Simulation summary

tetragonal sodium tetrathiophosphate (space group P-42<sub>1</sub>c) / MS2 / energy of formation -1.00 eV per atom
monazite neodymium(III) phosphate / MS2 / isotropic shear modulus 59.8 GPa / isotropic Young's modulus 155 GPa / isotropic Poisson's ratio 0.293 / elastic constant C11 272 GPa / elastic constant C12 76.1 GPa / elastic constant C13 78.0 GPa [expt.: shear modulus = 61 GPa (monazite), Young's modulus = 157 GPa (polycrystal)]
B2 NiAl (space group Pm-3m) / PET-OMat (a learned potential that was trained on PBE), at its own relaxed structure and not DFT's / energy of formation -0.66 eV per atom [expt.: formation enthalpy = -118.4 kJ/mol (cubic, 298 K)]
PtPb (space group P63/mmc) / SCAN / lattice constant a 4.304 Å / lattice constant c 5.455 Å [expt.: a = 4.258, c = 5.467 Å (anti-NiAs type, 298 K)]